DFT results

| crystal | space group | system | functional | remark | electron affinity [eV] | experiment |
|---|---|---|---|---|---|---|
| orthorhombic ordered W0.5Mo0.5Se1.5Te0.5 | Pmc21 | two-dimensional structure, 2 layers | PBE | doubtful | 4.28 | - |
| alpha-germanium monoselenide | Pnma | two-dimensional structure, 2 layers | HSE06@PBE | - | 3.32 | GeSe (Pnma): electron affinity 4.27 eV (ionisation energy less the band gap) |
| rutile titania(001) | - | 5.9 Å film | PBEsol | - | 4.11 | TiO2 (rutile, P42/mnm): electron affinity 3.9 eV (approximate) |
| low cristobalite (silicon dioxide) | - | (001) surface, 6.8 Å film | LDA | - | 4.55 | SiO2 (amorphous): electron affinity 0.9 eV (298 K) |